Formula	Symmetry	Case	Functional	Remark	Formation energy from the elements [eV per atom]	lab value
FePtB2	Imma	-	PET-OMat-S (machine-learned potential)	-	-0.1	-
Ca2SiO4	P-3m1	-	DFT (r2SCAN)	-	-3.2	Ca2SiO4 (phase not stated): formation enthalpy -538.5 kcal/mol (298 K)
tetragonal bismuth(III) oxyiodide	-	-	r²SCAN+D3(BJ)	doubtful: it includes the strain energy of another functional's geometry	-1.2	-
rock-salt lanthanum mononitride	-	-	DFT (r2SCAN)	doubtful: it includes the strain energy of another functional's geometry	-1.6	formation enthalpy -303.3 kJ/mol (298 K, Barin thermochemical tables)
Ni3Au3Sn2	Pm	-	WC	doubtful: it includes the strain energy of another functional's geometry	-0.1	-
LuAl2N3	Immm	-	MACE-MPA-0 (machine-learned potential)	-	-1.3	-
KYCo2O6	P4/mmm	-	AM05	doubtful: it includes the strain energy of another functional's geometry	-1.6	-
WReTe4	P21/m	-	PET-OMAD-S (machine-learned potential)	doubtful: it includes the strain energy of another functional's geometry	0.0	-
Sr2HfSnO6	I4/m	-	DFT (PBEsol)	doubtful: it includes the strain energy of another functional's geometry	-2.9	-
W2Ga3	P4/m	-	DFT (PBE)	-	0.3	-
K2TaNbO6	Pmm2	-	DFT (PBEsol)	doubtful: it includes the strain energy of another functional's geometry	-2.7	-
Ga2AlAsSb2	I-4m2	-	DFT (PBEsol)	-	0.0	-
BaMgTe4	P21/c	-	DFT-LDA	doubtful: it includes the strain energy of another functional's geometry	-0.8	-
Hf2ZrCr2N5	I4/mmm	-	DFT (PBE)	-	-1.2	-
Sr2TiNbO6	P4/mmm	-	DFT (PBEsol)	-	-3.1	-
KInOSe	Pmm2	-	MACE-MPA-0 (machine-learned potential)	-	-1.1	-
InGaBSb3	Cm	-	DFT (PBE)	-	0.2	-
iron diindium tetrasulfide	Fd-3m	FM spin arrangement	DFT (PBE)	doubtful: it includes the strain energy of another functional's geometry	-0.4	-
RuCoPdSi6	Imm2	-	DFT (PBE)	-	-0.4	-
Nb2Co3Ag	R-3m	-	optB88-vdW	doubtful: it includes the strain energy of another functional's geometry	0.2	-
GaFe3O6	R3	-	DFT (PBEsol)	-	-1.5	-
Sm11Fe4In9	Cmmm	-	DFT (PBE)	-	-0.3	-
GaTaO4	P1	-	TPSS	doubtful: it includes the strain energy of another functional's geometry	-2.3	-
Li2SrNb2S7	I4/mmm	-	DFT (PBEsol)	-	-1.1	-